Calculated properties

At the r2SCAN level, Mg2Cd2ZnHgTe6 [C2] shows a hole mass (harmonic mean over directions) of 0.266 m_e. According to LDA, wurtzite InP [P63mc] has a hole mass (harmonic mean over directions) of 0.145 m_e, a shear modulus (Hill average) of 33.94 GPa, a Young's modulus (Hill average) of 87.98 GPa, an elastic constant C11 of 120.9 GPa and an elastic constant C12 of 52.81 GPa. When InP (F-43m) is measured, the Young's modulus is 89 GPa. When InP (P63mc) is measured, the hole mass is 0.25 m_e (nanostructure, in the basal plane, magneto-photoluminescence up to 29 T). When InP (zincblende, F-43m) is measured, the shear modulus is 36.5 GPa (isotropic polycrystal average). According to PBEsol, ordered In<sub>0.5</sub>Al<sub>0.5</sub>N [P3m1, trigonal] (+0.5% biaxial strain in the (0001) plane) has a hole mass (harmonic mean over directions) of 0.400 m_e, an energy relative to the unstrained cell of 0.622 meV/atom and a mean in-plane stress, positive in tension of 1.478 GPa. According to PBEsol, Mg2Cd4ZnSe7 [R3m] (+3% uniaxial strain along [0001]) has a hole mass (harmonic mean over directions) of 0.279 m_e, an energy relative to the unstrained cell of 4.570 meV/atom and a uniaxial stress, positive in tension of 1.953 GPa. At the PBEsol level, a two-dimensional crystal of ordered WS<sub>0.5</sub>Se<sub>1.5</sub> (+3% uniaxial strain in its plane, at right angles to a shortest lattice vector, other dimensions held) shows a hole mass (harmonic mean over directions) of 2.063 m_e. At the PBEsol level, NZP-type CaTi<sub>4</sub>P<sub>6</sub>O<sub>24</sub> (+2.25% uniaxial strain along [0001]) (remark: doubtful) shows a hole mass (harmonic mean over directions) of 5.774 m_e. According to PBE, ScInGa<sub>2</sub>O<sub>6</sub> [R3, rhombohedral] (-3.6% uniaxial strain along [1-100], other dimensions held) (remark: doubtful) has a hole mass (harmonic mean over directions) of 1.803 m_e. At the rVV10 level, RbPbI<sub>2</sub>Br [P4/mmm, tetragonal] (at 3 GPa) shows a hole mass (harmonic mean over directions) of 0.094 m_e. At the PBE+D3(BJ)-ATM level, tetragonal LaOBiS<sub>2</sub> (remark: doubtful) shows a hole mass (harmonic mean over directions) of 1.601 m_e. At the PBE+SOC level, a two-dimensional crystal of CaHI (remark: doubtful) shows a hole mass (harmonic mean over directions) of 1.198 m_e. At the r2SCAN level, HfGe<sub>2</sub>SiO<sub>8</sub> [C2/m, monoclinic] shows a hole mass (harmonic mean over directions) of 1.571 m_e. At the LDA level, MgScGaO<sub>4</sub> [R3m, rhombohedral] shows a hole mass (harmonic mean over directions) of 1.405 m_e.